First-principles data

| Crystal | Space group | Case | Functional | Remark | Result | measured |
|---|---|---|---|---|---|---|
| B2 NiAl | Pm-3m | -2% uniaxial strain along [111] | PET-OMAD-S (machine-learned potential) | - | strain energy 4.345 meV per atom; uniaxial stress σ (positive in tension) -6.097 GPa | - |
| O2 Pb1 Te1 Ti1 | P4/mmm, No. 123 | - | DFT-PBE | - | volume per atom 19 Å³ per atom | - |
| O7 Ru2 Sr3 | I4/mmm, No. 139 | (100) plane strained biaxially by -2.25% | DFT-PBE | - | density of states N(E) averaged over approximately EF ± 0.4 eV 0.423 states/eV per atom; near-EF spin polarization -19.52 %; largest atomic spin magnetic moment 1.273 μB; strain energy 14.63 meV per atom; mean in-plane stress σ∥ (positive = tensile) -7.374 GPa | - |
| Bi1 Cs2 F6 Rb1 | Fm-3m, No. 225 | (001) plane strained biaxially by +1.6% | DFT-r2SCAN | - | volume per atom 24 Å³ per atom | unstrained Bi1 Cs2 F6 Rb1 (Fm-3m): volume 22.96 Å³/atom (diffraction) |
| ordered Ga₀.₇₅Al₀.₂₅As | Cm, No. 8 | (001) plane strained biaxially by -0.5% | HSE06@PBE | - | calculated Eg^dir 1.522 eV | Ga0.75Al0.25As (alloy, F-43m): band gap 1.81 eV (film, 300 K, direct, reflectivity) |
| α-GeSe | - | - | PBE0@PBE | - | calculated Eg^dir 2.052 eV | smallest direct gap 1.15 eV (single crystal, room-temperature absorption) |
| Ga8Se7S | Cm | - | MACE-MPA-0+D3(BJ) (machine-learned potential) | without LO-TO splitting | ω_max(Γ) 307 cm⁻¹ | - |
| ordered RuSi₀.₂₅Ge₀.₇₅ | R3, No. 146 | - | DFT-HSE06 | - | calculated Eg^dir 0.821 eV | - |
| ordered Hg₀.₅Zn₀.₅S₀.₇₅Se₀.₂₅ | P3m1, No. 156 | - | DFT-PBEsol | - | volume per atom 23 Å³ per atom | - |
| Sn2GeSi | Pmm2 | +1.5% biaxial strain in the (001) plane | DFT (LDA) | - | volume per atom 27 Å³ per atom | - |
| Al3 Ga2 In1 P6 | Pm, No. 6 | - | DFT-PBEsol | doubtful | CBM effective mass 0.40 mₑ | - |
| Ge2 Hf1 O8 Si1 | P2, No. 3 | - | DFT-PBE | - | shear modulus (VRH average) 85.36 GPa; Young's modulus (Voigt–Reuss–Hill average) 226.5 GPa; polycrystalline Poisson's ratio ν (Hill average) 0.327; aggregate compressional wave velocity VP 6.981 km/s; polycrystalline transverse sound velocity 3.542 km/s | - |
| Mg1 O2 Sn1 | Imma, No. 74 | -3.6% uniaxial deformation along [010] | r²SCAN+D3(BJ) | - | distance from Mg to its farthest first-shell neighbor 1.967 Å; average lateral strain 1.468 % | - |
| Nb1 O4 Sn1 | Cmmm, No. 65 | - | DFT-PBEsol | - | volume per atom 12 Å³ per atom | - |
| fluorite-type BaF₂ | - | - | HSE06@PBE | - | calculated Eg^dir 8.991 eV | smallest direct gap 11.0 eV (fluorite, single crystal, Γ15-Γ1 interband transition, above exciton peak, reflection spectra) |
| beta-Si₃N₄ | P6₃/m, No. 176 | P63/m before relaxation | DFT-PBEsol | - | low-frequency dielectric constant 8 | static permittivity 7.9 (ceramic, hot-pressed, at 10 GHz) |
| ordered Cd₀.₅Zn₀.₅Se | P3m1, No. 156 | - | PET-OMat-S (machine-learned potential) | - | volume per atom 27 Å³ per atom | - |
| Si2 Sn1 | P-3m1, No. 164 | at the lattice parameters of GeSi₂ | DFT-PBE | - | average distance from each atom to its closest neighbor 2.323 Å; average Sn-site bond length (4 nearest neighbors) 2.506 Å | - |
| δ-NbN | - | - | DFT (LDA) | without LO-TO splitting | ω_max(Γ) 419 cm⁻¹ | - |
| gamma-P₃N₅ | - | (001) plane strained biaxially by -3.6% | DFT (LDA) | - | hole conductivity effective mass (directional harmonic mean) 0.958 mₑ; strain energy 47.19 meV per atom; mean in-plane stress σ∥ (positive = tensile) -24.21 GPa | - |
| ordered GeS₀.₂₅Se₀.₇₅ | P4/mmm, No. 123 | - | DFT-PBEsol | - | shear modulus (VRH average) 50.49 GPa; Young's modulus (Voigt–Reuss–Hill average) 121.4 GPa; elastic stiffness coefficient c11 132.6 GPa; elastic stiffness coefficient c12 64.73 GPa; elastic stiffness coefficient c13 6.58 GPa; elastic stiffness coefficient c33 191.1 GPa | - |
| NaZnCoF6 | P42nm | - | PBE+U | - | volume per atom 13 Å³ per atom | - |
| Al1 Ga1 N1 P1 | R3m, No. 160 | - | PET-OMAD-S (machine-learned potential) | doubtful: it includes the strain energy of another functional's geometry | E_form -0.4 eV per atom | - |
| ordered HgS₀.₅Se₀.₅ | P3m1, No. 156 | - | SevenNet-l3i5 (machine-learned potential) | - | E_form -0.2 eV per atom | - |
| Al1 Ba1 F2 Ga1 O3 | P-62c, No. 190 | - | DFT-PBEsol | - | ρ 5.115 g cm⁻³; average distance from each atom to its closest neighbor 1.941 Å; cell length a 5.407 Å; lattice parameter c 8.206 Å; average Ga-site bond length (3 nearest neighbors) 1.812 Å | - |
| ordered MgTe₀.₅S₀.₅ | P-4m2, No. 115 | - | DFT-PBE | - | calculated electronic band gap 1.7 eV | - |
| Fe1 Ga2 Ge2 Mo1 | P-4m2, No. 115 | - | DFT (LDA) | - | magnetic moment per atom 0.3 Bohr magnetons per atom | - |
| Cd1 Cl2 | R-3m, No. 166 | (0001) plane strained biaxially by +3%, remaining dimensions unchanged | PBE+D3(BJ) | - | CBM effective mass 0.39 mₑ | - |
| Al1 N1 | - | free-standing 2D crystal | DFT-PBE | without LO-TO splitting | ω_max(Γ) 855 cm⁻¹ | - |
| O3 Pb1 Ti1 | Pm-3m, No. 221 | 5 GPa | DFT-PBEsol | - | shear modulus (VRH average) 106.6 GPa; Young's modulus (Voigt–Reuss–Hill average) 274.1 GPa; elastic stiffness coefficient c11 357.2 GPa; elastic stiffness coefficient c12 140.3 GPa; elastic stiffness coefficient c44 105.4 GPa | O3 Pb1 Ti1 (P4mm) at ambient pressure: Young's modulus 81 GPa (298 K); O3 Pb1 Ti1 (cubic paraelectric, Pm-3m) at ambient pressure: C11 234 GPa (783 K), C44 62 GPa (783 K) |
| TaNb2N3 | P-6m2 | +1% uniaxial strain along [11-20] | DFT-PBEsol | - | volume per atom 11 Å³ per atom | - |
| Al1 As3 Ga5 P3 | Cm, No. 8 | - | DFT-PBEsol | - | cell length a 17.08 Å; b lattice parameter 3.929 Å; lattice parameter c 7.862 Å; ρ 4.484 g cm⁻³; average distance from each atom to its closest neighbor 2.382 Å; conventional unit cell angle β 103.3 ° | - |